First-principles data

With HSE, we obtain for rhombohedral In6GaAs7 (R3, no. 146) a calculated bandgap energy of 0.49 eV.
Calculations on NiPdAuZn3 (I4/mmm) (+1.5% biaxial strain in the (110) plane) with HSEsol yield a calculated bandgap energy of 0.00 eV.
Calculations on SiBr4 (I-43m) with HSE06+D3 yield a calculated bandgap energy of 5.60 eV.
With HSE, we obtain for orthorhombic La3Rh2ZnGa2 (Imm2, no. 44) a calculated bandgap energy of 0.00 eV.
Calculations on hexagonal Hf4PbC2Se (P-6m2, no. 187) with r²SCAN yield a calculated bandgap energy of 0.00 eV.
With sX-LDA, we obtain for orthorhombic SnGeO4 (Cmmm, no. 65) (biaxially strained by +1.2% in the (100) plane) a calculated bandgap energy of 2.60 eV.
Calculations on orthorhombic hafnium disulfide (Pnma, no. 62) with HSE yield a calculated bandgap energy of 1.25 eV. Experiment gives HfS2 (C6) a band gap of 1.96 eV (indirect).
Calculations on monoclinic CsKAu2Cl8 (C2, no. 5) (+1.5% [010]/[001] shear strain) with WC yield a calculated bandgap energy of 1.88 eV.
With HSE06@PBE, we obtain for trigonal Ge3SeTe2 (P-3m1, no. 164) a calculated bandgap energy of 0.58 eV.
Calculations on tetragonal Rb2Sc2As2S (I4/mmm, no. 139) with r²SCAN yield a calculated bandgap energy of 0.00 eV.
Calculations on tetragonal HfV2WO10 (P4, no. 75) (pressure: 10 GPa) with HSE yield a calculated bandgap energy of 2.44 eV.
Calculations on monoclinic Cs2HgSe2 (C2/m, no. 12) (+2.4% (001) biaxial strain, out-of-plane dimension fixed) with WC yield a calculated bandgap energy of 1.53 eV. As measured, Cs2HgSe2 (Pbam) has an optical gap of 3.0 eV (at an unstated temperature, by diffuse reflectance, on a powder).
Calculations on monoclinic Ge4Si5C3 (Pm, no. 6) (pressure: 8 GPa) with HSE yield a calculated bandgap energy of 0.00 eV.
Calculations on Rb2Li2RhO4 (C2/m) with GGA-PBEsol yield a calculated bandgap energy of 0.00 eV.
Calculations on tetragonal CaPt2Au4 (I4/mmm, no. 139) (under uniaxial strain of -1.2% in the [110] direction) with HISS yield a calculated bandgap energy of 0.00 eV.
With LDA, we obtain for monoclinic YInCl6 (C2, no. 5) a calculated bandgap energy of 3.35 eV.
With HSE, we obtain for triclinic FrCs3H4O4 (P1, no. 1) (45% unlike-species pairs, P1 ordering) a calculated bandgap energy of 4.98 eV.
Calculations on cubic AuSnSb (P2_13, no. 198) with MS1 yield a calculated bandgap energy of 0.00 eV.
With GW (G0W0@PBE), we obtain for HBr phase III (Cmc21) (+2.4% biaxial strain in the (001) plane, other dimensions held) a calculated bandgap energy of 7.28 eV.
With GGA-PBEsol, we obtain for orthorhombic Y4Sb3S (Pmm2, no. 25) (biaxially strained by +1.5% in the (100) plane) a calculated bandgap energy of 0.00 eV.
With MS2, we obtain for Hf4SnS9Se (P3m1) (at 4 GPa) a calculated bandgap energy of 0.54 eV.
Calculations on rhombohedral LaCr4Se8 (R-3m, no. 166) (ferromagnetic order) with r²SCAN yield a calculated bandgap energy of 0.00 eV.
Calculations on tetragonal GaSnBi (I4mm, no. 107) (biaxially strained by +1% in the (100) plane) with optB88-vdW yield a calculated bandgap energy of 0.00 eV.
With GGA-PBEsol, we obtain for tetragonal TaCo4Al5 (P4/mmm, no. 123) (biaxially strained by -0.5% in the (001) plane) a calculated bandgap energy of 0.00 eV.
With HSE, we obtain for tetragonal HfScIr2 (P4_2/mmc, no. 131) (under uniaxial strain of +2.4% in the [100] direction) a calculated bandgap energy of 0.00 eV.
Calculations on PdCo2PtGe2 (Amm2) (at 4.5 GPa) with HSE12s yield a calculated bandgap energy of 0.00 eV.
With HSE, we obtain for orthorhombic Ag2GeS3 (Cmc2_1, no. 36) (biaxially strained by +1.6% in the (100) plane) a calculated bandgap energy of 1.62 eV. As measured, unstrained Ag2GeS3 (Cmc21) has a band gap of 1.98 eV (optical absorption edge).
Calculations on tetragonal CuMo8 (I4/mmm, no. 139) (under uniaxial strain of +1.5% in the [110] direction) with r²SCAN yield a calculated bandgap energy of 0.00 eV.
Calculations on Ba2Ti2SnO8 (C2/m) with HSE yield a calculated bandgap energy of 4.33 eV.
With HISS, we obtain for tetragonal Ca2SnPbAsP (P4mm, no. 99) (+3% (001) biaxial strain, out-of-plane dimension fixed) a calculated bandgap energy of 0.00 eV.
Calculations on tetragonal Rb3SeO4F (I4/mcm, no. 140) (lattice parameters set to K3SeO4F values) with GGA-PBEsol yield a calculated bandgap energy of 4.39 eV.
Calculations on orthorhombic AgCNS with rSCAN yield a calculated bandgap energy of 2.72 eV. In experiments on AgCNS (C2/c), the band gap is 3.4 eV (powder, nanostructure, diffuse reflectance).